monoclinic V2MgSe4 (#12)
functional: SevenNet-l3i5 (machine-learned potential)
mean atomic volume: 19.4 Å3/atom

tetragonal Ga2In3P5 (#119)
functional: DFT-r2SCAN
mean atomic volume: 23.5 Å3/atom

trigonal ZrTiSSe3 (#156)
functional: HSE06+D3(BJ)
mean atomic volume: 21.7 Å3/atom

hexagonal AlTa (#194)
functional: EAM (force field)
remark: doubtful: it relaxed to a cell whose proportions differ from the given one's by over 8%
mean atomic volume: 17.6 Å3/atom

tetragonal FeO2 (#102)
functional: DFT-PBEsol
mean atomic volume: 8.6 Å3/atom
lab value: FeO2 (P1): volume = 14.21 Å³/atom (diffraction)

monoclinic MoSrO4 (#11)
functional: DFT-PBEsol
mean atomic volume: 15.1 Å3/atom
lab value: MoSrO4 (I41/a): volume = 14.71 Å³/atom (diffraction)

orthorhombic Cu3Ba2S5 (#65), +1% biaxial strain in the (001) plane
functional: WC
mean atomic volume: 23.8 Å3/atom

BeZn2SeS2 (P3m1)
functional: DFT-PBEsol
mean atomic volume: 18.5 Å3/atom